DFT results

Calculations on Y2AgAu4In (space group No. 166) with r2SCAN meta-GGA yield a formation energy from the elements of -0.70 eV/atom.
With the Hubbard-I limit (on PBEsol, with multiplets scaled to measurement), we obtain for CaSm3C (space group No. 160) a position of the empty 4f level relative to E_F of 1.07 eV and a valency of the lanthanide ion within Hubbard-I of 3.
With HSEsol, we obtain for Ca2YInS4 (space group No. 12) a computed electronic band gap of 1.24 eV.
With r2SCAN+rVV10, we obtain for RbAl2AsO6 (space group P-31m) a shear modulus of 40 GPa and an E of 102 GPa.
With r2SCAN+U, we obtain for Ca2VO4 (space group No. 62) a crystallographic density D_x of 3.19 g cm⁻³ and a formation energy with respect to competing phases of 2 meV atom⁻¹.
With r2SCAN+U, we obtain for BaMgO2 (space group P4/mmm) a net magnetic moment μ of 0.00 μB/atom.
Calculations on ScBe (space group Pm-3m) with r2SCAN meta-GGA yield a crystallographic density D_x of 2.80 g cm⁻³, a formation energy with respect to competing phases of 66 meV atom⁻¹, a cohesion energy of 3.97 eV/atom and a density of states at the Fermi energy of 0.69 per eV per atom.
Calculations on AsF5 (space group I4/m) with HSE06 hybrid DFT yield a computed electronic band gap of 6.72 eV.
Calculations on PuVO4 (space group I41/amd) with HSE06 hybrid DFT yield a HSE06 band gap of 1.96 eV.
With DFT (PBE), we obtain for Cs2AuNbSe4 (space group No. 70) an atomic volume of 36.9 Å³ per atom.
When Li2CO3 (C2/c) is measured, the optical gap is 7.5 eV (roughly, between 7.1 and 7.6 eV by the onset's assumed shape, at 295 K, by reflection electron energy loss spectroscopy). With HSE06 hybrid DFT, we obtain for Li2CO3 (space group No. 8) a computed electronic band gap of 6.94 eV.
Experiment gives TmTl (Pm-3m) a volume of 28.05 Å³/atom (diffraction). With DFT (PBE), we obtain for TmTl (space group No. 221) an atomic volume of 26.6 Å³ per atom.
Calculations on FeW2O6 (space group P42/mnm) with r2SCAN meta-GGA yield a formation energy from the elements of -2.04 eV/atom.
With PBE force theorem, Monte Carlo, we obtain for Mn5Co2PtAs2 (space group P42/mmc) (transition: Néel) an AFM transition temperature T_N from force-theorem J_ij of 788 K.
Calculations on Cs3MnCl6 (space group No. 14) with DFT (PBE) yield an atomic volume of 36.3 Å³ per atom.
Calculations on RbGaMoI7 (space group Cmc21) with r2SCAN+rVV10 yield a formation energy from the elements of -0.73 eV/atom.
With r2SCAN meta-GGA, we obtain for HfSiTe (space group No. 129) a shear modulus of 33 GPa and an E of 79 GPa.
Calculations on K2Ti2O3S2 (space group No. 12) with r2SCAN+rVV10 yield a K_0 of 54 GPa.
Calculations on NaIn4Br5 (space group Immm) (gap: HSE06, wavelength: 589, thickness: 500) with r2SCAN+rVV10 yield a computed Kane energy E_P of the lowest direct interband transition of 2.33 eV.
With r2SCAN+U, we obtain for TlNbCl3 (space group No. 174) a crystallographic density D_x of 5.20 g cm⁻³ and a formation energy with respect to competing phases of 151 meV atom⁻¹.
With r2SCAN meta-GGA, we obtain for CsLuS2 (space group P63/mmc) a net magnetic moment μ of 0.00 μB/atom.
Calculations on AgBiSnSe3 (space group No. 156) with HSE06 with spin-orbit coupling yield a SOC-induced band gap narrowing (HSE06) of 0.43 eV.
With DFT (PBE), we obtain for Mn2N (space group No. 129) a formation energy from the elements of -0.21 eV/atom.
With DFT (PBE), we obtain for cubic perovskite CsCdCl3 a net magnetic moment μ of 0.00 μB/atom.
With r2SCAN+rVV10, we obtain for Sr2Mn4SbP3 (space group No. 99) a computed electronic band gap of 0.18 eV.
With HSE06 hybrid DFT, we obtain for CsNa2BP2 (space group Cm) a computed minimum direct band gap of 2.66 eV.
With r2SCAN+rVV10, we obtain for Mg3MnO4 (space group No. 59) an atomic volume of 11.3 Å³ per atom.
Calculations on TlPbO2Cl (space group No. 11) with HSE06 hybrid DFT yield a computed minimum direct band gap of 2.35 eV, a crystallographic density D_x of 6.65 g cm⁻³ and a formation energy with respect to competing phases of 28 meV atom⁻¹.
With DFT (PBE), we obtain for WOCl3 (space group No. 102) a crystallographic density D_x of 3.65 g cm⁻³, a formation energy with respect to competing phases of -13 meV atom⁻¹ and a cohesion energy of 4.45 eV/atom.
With r2SCAN+D4, we obtain for LiAg2SO4 (space group I4/mmm) a formation energy from the elements of -1.22 eV/atom.
Calculations on HgIBr (space group No. 36) with r2SCAN meta-GGA yield an atomic volume of 39.2 Å³ per atom.
Calculations on LaGaAl3 (space group No. 107) with r2SCAN meta-GGA yield a computed electronic band gap of 0.00 eV.